Computed values

B20 RuGe by MS2 -> E<sub>form</sub> -0.38 eV atom⁻¹
marokite (CaMn<sub>2</sub>O<sub>4</sub>) by vdW-DF2 -> calculated lowest direct bandgap 1.75 eV
alpha-manganese(II) sulfate by revPBE+D3 (remark: D3 may have made this false) -> spin moment at the Mn site 4.15 μ_B; vs measured: ordered moment = 4.8 μB (for Mn, at 4.2 K, by neutron diffraction, on a polycrystal)
rock-salt sodium fluoride (No. 225) by BLYP (remark: without LO-TO splitting) -> top zone-centre optical mode 221 cm^-1; vs measured: highest zone-centre phonon = 250.5 cm⁻¹
rock-salt CoO (Fm-3m) by HSE06 hybrid DFT -> mean atomic volume 9.6 A^3/atom; vs measured: volume = 9.68 Å³/atom (diffraction)
HfAu<sub>3</sub> (No. 59) by HSE06+D3 -> mean atomic volume 17.2 A^3/atom
LaAl (No. 63) by PBE0 -> a-axis length 9.462 Å, b-axis length 7.791 Å, lattice constant c 5.765 Å
2H-tin disulfide (No. 164), on the r2SCAN+rVV10 structure by r2SCAN+rVV10 with independent particles and G0W0's gap, at long wavelengths -> index of refraction 2.60, Δn 0.119; vs measured: refractive index = 2.16 (at 589 nm, least principal value), size of the birefringence = 0.69 (CdI2 type, single crystal, at 690 nm)
iron(II) sulfate (No. 62) by HSE06 hybrid DFT -> E<sub>form</sub> -1.57 eV atom⁻¹; vs measured: FeSO4 (phase not stated): formation enthalpy = -928.4 kJ/mol, or -1.604 eV/atom (298 K)
dicalcium nitride (No. 166) by PBE+D3 -> E<sub>form</sub> -0.83 eV atom⁻¹
monoclinic CaSi<sub>2</sub>O<sub>5</sub> by DFT (PBEsol) -> C33 356 GPa, C44 28.6 GPa, C66 91.3 GPa
lead chromate (No. 14) by PBE0 -> bulk elastic modulus 32 GPa; vs measured: bulk modulus = 57 GPa (powder, 295 K, X-ray diffraction in a diamond cell)
cubic boron phosphide by r2SCANh -> transverse optical phonon frequency at the Γ point 833 cm^-1; vs measured: zone-centre TO phonon = 101.7 meV, or 820.3 cm⁻¹ (zincblende, 300 K)
aluminum tribromide (No. 14) by MACE-MPA-0 (a learned potential that was trained on PBE), at its own relaxed structure and not DFT's -> mean atomic volume 44.5 A^3/atom; vs measured: volume = 34.16 Å³/atom (293 K, diffraction)
HoAu<sub>2</sub> (No. 139) by r2SCAN+D4 -> E<sub>form</sub> -0.95 eV atom⁻¹
Ba<sub>2</sub>SmInTe<sub>5</sub> (No. 36) by HSE06+D3 -> E<sub>form</sub> -1.56 eV atom⁻¹
C15 NbCo<sub>2</sub> by BLYP -> a-axis length 6.816 Å; vs measured: a = 6.75 Å (MgCu2 type (C15))
langasite-type STGS by BLYP -> E<sub>form</sub> -2.76 eV atom⁻¹
potassium niobate (No. 221) by vdW-DF-cx -> C33 413 GPa, C44 95.1 GPa, C66 95.1 GPa; vs measured: C44 = 90 GPa (cubic perovskite)
SrMn<sub>2</sub>As<sub>2</sub> (No. 164) by r2SCAN0 -> a-axis length 4.352 Å, lattice constant c 7.326 Å; vs measured: a = 4.29, c = 7.24 Å (trigonal, corrugated honeycomb Mn layers, single crystal, 5 K, single-crystal neutron diffraction)
Ca<sub>5</sub>(BO<sub>3</sub>)<sub>3</sub>F (No. 8) by rev-vdW-DF2 -> calculated E<sub>g</sub> 4.30 eV
dibismuth trimolybdenum dodecaoxide (No. 14) by vdW-DF-cx -> a-axis length 7.711 Å, b-axis length 11.370 Å, lattice constant c 11.853 Å, lattice angle β 114.92 degrees
ZrSnS<sub>3</sub> (No. 62) by BLYP (remark: it relaxed far from the starting structure; the highest of several in any direction) -> longitudinal-optical (LO) phonon frequency at the Brillouin zone center 309 cm^-1
double perovskite barium magnesium tungstate (No. 225) by DFT-LDA (remark: the highest polar mode's) -> transverse optical phonon frequency at the Γ point 616 cm^-1
livingstonite (HgSb<sub>4</sub>S<sub>8</sub>) by r2SCAN+D4 -> calculated E<sub>g</sub> 1.37 eV; vs measured: band gap = 1.68 eV
γ-CuI (F-43m) by r2SCAN meta-GGA -> polycrystalline shear modulus G 16.3 GPa, isotropic Young's modulus 43.5 GPa, isotropic Poisson's ratio 0.333, C11 55.8 GPa, C12 37.4 GPa, C13 37.4 GPa; vs measured: C11 = 45.1 GPa (sphalerite), C12 = 30.7 GPa (sphalerite)
In<sub>2</sub>BP<sub>3</sub>O<sub>12</sub> (No. 176) by r2SCAN meta-GGA -> a-axis length 8.200 Å, lattice constant c 7.798 Å; vs measured: a = 8.17, c = 7.737 Å (293 K, diffraction)
Na3MoO4Cl (P4/nmm) by r2SCAN+D3 -> mean atomic volume 16.0 A^3/atom; vs measured: volume = 16.66 Å³/atom (296 K, diffraction)
chalcopyrite cadmium silicon phosphide by PBEsol, Reuss's bound at 300 K, on the crystal relaxed again in that -> bulk elastic modulus 81 GPa; vs measured: bulk modulus = 97 GPa (chalcopyrite)
gamma-TiAl (P4/mmm) by DFT-LDA -> magnetic moment per atom 0.00 μB/atom
chalcopyrite silver aluminium selenide (No. 122) by HSEsol -> calculated lowest direct bandgap 2.24 eV; vs measured: band gap = 2.55 eV
Ti3GeC2 (P63/mmc) by OFR2 -> polycrystalline shear modulus G 135 GPa, isotropic Young's modulus 326 GPa, isotropic Poisson's ratio 0.211, C11 374 GPa, C12 99.2 GPa, C13 101 GPa; vs measured: shear modulus = 142 GPa, Young's modulus = 340 GPa, Poisson's ratio = 0.19 (300 K, ultrasonic pulse echo)